Calculated properties

compound & symmetry & system & observed & theory & remark & result \\
\hline
FeCo₇ intermetallic & P4/mmm, #123 & uniaxial [100] strain of -1.5%, laterally clamped & - & vdW-DF-C09 & - & total magnetic moment per atom 1.68 Bohr magnetons per atom \\
zirconium titanium nitride ZrTiN₂ & P6̄m2, #187 & +0.75% equibiaxial strain in (0001) & - & DFT-PBEsol & - & V/N 10.7 Å³ per atom \\
bcc Ta & - & - & volume = 18.01 Å³/atom (diffraction) & DFT (r2SCAN) & - & V/N 18.1 Å³ per atom \\
Mo₃WSe₄Te₄ & Imm2, #44 & - & - & DFT-PBE & doubtful: it includes the strain energy of another functional's geometry & ΔHf -0.42 eV per atom \\
indium gallium sulfide In₃GaS₄ & I422, #97 & under an applied pressure of 0.5 GPa & - & DFT-PBE & - & V/N 24.5 Å³ per atom \\
magnesium zinc oxide Mg₂Zn₃O₅ & Imm2, #44 & -3% equibiaxial strain in (010) & - & SevenNet-0 (machine-learned potential) & - & strain energy Es 14.47 meV/atom; ⟨σ∥⟩ (tension positive) -6.192 GPa \\
MgZn3O4 & Pm & Pm order with 42% unlike pairs & - & rigid-ion Morse (force field) & - & V/N 11.7 Å³ per atom \\
cubic perovskite CaSnO3 & Pm-3m & - & - & DFT-PBE & without LO-TO splitting & maximum zone-center phonon frequency (no LO-TO splitting) 677 cm^-1 \\
nickel tungsten fluoride NiWF₆ & R3̄, #148 & - & - & PET-OMat-S (machine-learned potential) & without LO-TO splitting & maximum zone-center phonon frequency (no LO-TO splitting) 624 cm^-1 \\
Hf₃SiO₈ & Immm, #71 & - & - & HSE06@PBE & - & computed VBM–CBM gap 4.62 eV \\
BiSbO₂Te₂ & Cmmm, #65 & - & - & optB88-vdW & - & computed VBM–CBM gap 0.00 eV \\
Zr2PtNi & Amm2 & -1.5% biaxial strain in the (001) plane & - & DFT-PBEsol & - & V/N 17.3 Å³ per atom \\
MgZn5O6 & Cm & - & - & MACE-MPA-0 (machine-learned potential) & without LO-TO splitting & maximum zone-center phonon frequency (no LO-TO splitting) 539 cm^-1 \\
In₄Sb₃P & P4̄3m, #215 & - & - & DFT (r2SCAN) & - & G_VRH 24.08 GPa; isotropic Young's modulus in the Voigt–Reuss–Hill (VRH) scheme 61.88 GPa; stiffness matrix element C11 69.85 GPa; stiffness matrix element C12 36.99 GPa; stiffness matrix element C44 31.12 GPa; νH 0.285 \\
AlB₃N₄ & Imm2, #44 & under an applied pressure of 1 GPa & - & PET-MAD-S 1.6+D3(BJ) (machine-learned potential) & - & V/N 9.7 Å³ per atom \\
ilmenite-type NiMnO₃ & - & -2.4% equibiaxial strain in (112̄0) & - & DFT (r2SCAN) & - & conduction-band effective mass 2.77 m_0 \\
lead tin sulfide PbSnS₂ & P4/mmm, #123 & at the lattice parameters of PbSnSe₂ & - & PET-OMat-S (machine-learned potential) & - & stiffness matrix element C44 18.34 GPa; νH 0.234; longitudinal sound speed in the polycrystalline material 3.420 km s⁻¹; S-wave velocity of the polycrystalline material 2.015 km s⁻¹; θD from the mean sound velocity 216.5 K \\
MgZnO2 & P-4m2 & +1% biaxial strain in the (001) plane & MgZnO2 (alloy, P63mc): band gap = 4.5 eV (film) & WC & - & computed Eg^dir 1.876 eV \\
zirconium niobium titanium silicide ZrNb₂TiSi₄ & Pmm2, #25 & - & - & DFT-PBEsol & - & cell length a 3.634 Å; lattice parameter b 7.531 Å; lattice parameter c 4.572 Å; D_calc 5.804 g/cm^3; average nearest-neighbor distance ⟨dNN⟩ 2.595 Å \\
Zn₄GeSiO₈ & I4̄, #82 & - & - & DFT-PBEsol & - & computed Eg^dir 2.389 eV \\
pyrite-type SnO₂ & Pa3̄, #205 & - & SnO2 (rutile, P42/mnm): highest zone-centre phonon = 776 cm⁻¹ (single crystal, B2g, Raman) & PET-OMat-S (machine-learned potential) & without LO-TO splitting & maximum zone-center phonon frequency (no LO-TO splitting) 608 cm^-1 \\
Na2MnCl4 & Pbam & - & - & DFT (r2SCAN) & - & total magnetic moment per atom 0.71 Bohr magnetons per atom \\
Fe4Pd & R-3m & - & - & MACE-MPA-0 (machine-learned potential) & - & stiffness matrix element C44 56.60 GPa; νH 0.327; longitudinal sound speed in the polycrystalline material 5.347 km s⁻¹; S-wave velocity of the polycrystalline material 2.711 km s⁻¹; θD from the mean sound velocity 387.3 K \\
Pt₅CoAl₆ intermetallic & Cmmm, #65 & - & - & DFT-PBEsol & doubtful: it includes the strain energy of another functional's geometry & ΔHf -0.87 eV per atom \\
platinum selenide PtSe₂ & - & sheet, strained +3% along both in-plane axes & - & DFT-PBE & - & IP 5.66 eV \\
delta-WN & - & - & volume = 10.23 Å³/atom (diffraction) & DFT (LDA) & - & V/N 9.8 Å³ per atom \\
cadmium mercury sulfide CdHgS₂ & P4̄m2, #115 & - & - & DFT-PBE & - & B0 52 GPa \\
La4SbAs3 & Pm-3m & - & - & PET-MAD-S 1.6 (machine-learned potential) & - & longitudinal sound speed in the polycrystalline material 4.255 km s⁻¹; S-wave velocity of the polycrystalline material 2.560 km s⁻¹; θD from the mean sound velocity 269.2 K \\
2H-GaSb & - & under uniaxial strain of +1.2% in the [112̄0] direction & - & PBE+D3 & - & minimum optical phonon frequency ω_min at the Γ point (imaginary modes negative) 75.91 cm^-1 \\
scandium gallium nitride ScGa₃N₄ & P6̄m2, #187 & under an applied pressure of 1.5 GPa & - & DFT-PBE & - & cell length a 3.470 Å; lattice parameter c 9.076 Å; D_calc 5.442 g/cm^3; average nearest-neighbor distance ⟨dNN⟩ 2.003 Å; shortest N nearest-neighbour distance 2.003 Å; maximum first-shell bond length around nitrogen 2.320 Å \\
yttrium scandium aluminum nitride YSc₂Al₂N₅ & R3m, #160 & - & - & PET-OMat-S (machine-learned potential) & - & B0 198 GPa \\
barium aluminum hafnium oxide BaAl₂HfO₆ & P2₁/m, #11 & - & - & HSE03 & - & computed Eg^dir 3.608 eV \\